## Mn3O6W (R-3), -1.5% [11-20] uniaxial strain, lateral dimensions fixed
HSE results
remark: not the ground state
largest spin moment on one atom: 4.556 μB
lab value: unstrained Mn3O6W (Ni3TeO6-type, R3): ordered moment 4.4 μB (for Mn, 5 K, neutron powder diffraction)

## S8SnVW2 (Imm2), (010) in-plane biaxial strain of -2.25%
HSE12s results
largest spin moment on one atom: 1.626 μB

## O7Si2VZr (C2), ↑↓↑↓ spin stacking of (010) planes
r²SCAN results
largest spin moment on one atom: 2.624 μB

## LiLu2O6Os (P2_1/c)
BEEF-vdW results
largest spin moment on one atom: 2.021 μB